Experimentally, C (diamond, Fd-3m) has a highest zone-centre phonon of 1332 cm⁻¹ (single crystal, T2g, Raman). At the vdW-DF-C09 level, C [R-3m] (remark: doubtful: the k-mesh, or the interpolation on it, may be too coarse; without LO-TO splitting) shows a highest optical phonon frequency at Γ of 1609 1/cm.

According to PBEsol, VNi6Bi [P4/mmm] (-1% biaxial strain in the (001) plane) (remark: without LO-TO splitting) has a highest optical phonon frequency at Γ of 290 1/cm.

At the SevenNet-l3i5 (machine-learned potential) level, Ta4CN [I-4m2] (remark: without LO-TO splitting) shows a highest optical phonon frequency at Γ of 653 1/cm.

According to SevenNet-0 (machine-learned potential), SnAu [Pnma] (remark: without LO-TO splitting) has a highest optical phonon frequency at Γ of 107 1/cm.

According to HSE12s, Rb2CsP [Fm-3m] (remark: without LO-TO splitting) has a highest optical phonon frequency at Γ of 106 1/cm.

In the lab, unstrained PbO2 (P42/mnm) shows a highest zone-centre phonon of 653 cm⁻¹ (Raman). At the PBEsol level, PbO2 [I4/m] (uniaxial [110] strain of -4.5%) (remark: without LO-TO splitting) shows a highest optical phonon frequency at Γ of 604 1/cm.

At the HISS level, TiMnRhSi [F-43m] (remark: without LO-TO splitting) shows a highest optical phonon frequency at Γ of 325 1/cm.

According to MACE-MPA-0 (machine-learned potential), YPdSi2 [R-3m] (remark: without LO-TO splitting) has a highest optical phonon frequency at Γ of 312 1/cm.

At the PBEsol level, Mg4CsPAs2 [P4/mmm] (biaxially strained by -1% in the (100) plane) (remark: without LO-TO splitting) shows a highest optical phonon frequency at Γ of 320 1/cm.

At the PET-OMAD-S (machine-learned potential) level, MgHg4SeTe4 [Imm2] (remark: without LO-TO splitting) shows a highest optical phonon frequency at Γ of 262 1/cm.

At the PET-OMAD-S (machine-learned potential) level, Zn6CdO7 [R3m] (remark: without LO-TO splitting) shows a highest optical phonon frequency at Γ of 580 1/cm.

At the r2SCAN level, ZnPbCdMgSe4 [I-4] (remark: without LO-TO splitting) shows a highest optical phonon frequency at Γ of 266 1/cm.

At the r2SCAN level, Cu2Pt [Fm-3m] (remark: without LO-TO splitting) shows a highest optical phonon frequency at Γ of 198 1/cm.

According to r2SCAN+D3(BJ)-ATM, LiNbO3-type TiZnO3 [R3c] (uniaxial ε_[0001] = -4.5%, ε⊥ = 0) (remark: without LO-TO splitting) has a highest optical phonon frequency at Γ of 820 1/cm.

According to PBEsol, Ag2MgSiS4 [I-42m] (pressure: 2 GPa) (remark: without LO-TO splitting) has a highest optical phonon frequency at Γ of 510 1/cm.

According to HSE06, In2Ni4Au2BC [I4/mmm] (remark: without LO-TO splitting) has a highest optical phonon frequency at Γ of 715 1/cm.